Calculated properties

- monoclinic SnNb5Se8 in C2/m, #12: r2SCAN volume 21 Å³/atom
- orthorhombic Na5Hg3 in Pbam, #55: PBE formation energy -0.2 eV/atom
- tetragonal Eu2AlGe2 in P4/mbm, #127: r2SCAN formation energy -0.6 eV/atom
- spinel Y2ZnS4: r2SCAN density 3.73 g/cm³, cohesive energy 5.02 eV/atom
- Rb4CaBr6 in R-3c: r2SCAN+rVV10 density 3.56 g/cm³, energy above competing phases -9 meV/atom, cohesive energy 3.41 eV/atom
- Pr3Ta2N6 in I4/mmm: r2SCAN formation energy -1.6 eV/atom
- rhombohedral Hf3Sn2Se8 in R-3m, #166: r2SCAN+rVV10 volume 28 Å³/atom
- orthorhombic Cs2Si2O3S2 in Cmc21, #36: HSE06 theoretical least direct gap 5.04 eV
- hexagonal RbCoO3 in P63/mmc, #194: r2SCAN formation energy -1.2 eV/atom
- SiB2O5 in C2: PBE theoretical least direct gap 6.36 eV
- LaNi5P3 in Cmcm: r2SCAN formation energy -0.9 eV/atom
- tetragonal EuCo2As2 in I4/mmm, #139: HSE06 theoretical band gap 0.0 eV
- cubic Pr3Pt3Bi4 in I-43d, #220: r2SCAN shear modulus 22 GPa, Young's modulus 60 GPa
- orthorhombic NaGe3P3 in Pmc21, #26: PBE theoretical band gap 1.1 eV [experiment: band gap 2.06 eV (powder, diffuse reflectance)]
- tetragonal Cs2MnFeH6 in I4/mmm, #139: r2SCAN largest atomic moment 3.79 μB, magnetisation 0.00 T
- cubic Mn3FeSi in P213, #198: r2SCAN (remark: the magnetic order is undecided) largest atomic moment 3.50 μB, magnetisation 0.00 T, size of the spin polarisation at Fermi level 0.0 %, lead of parallel spins over the best other order -72 meV per magnetic atom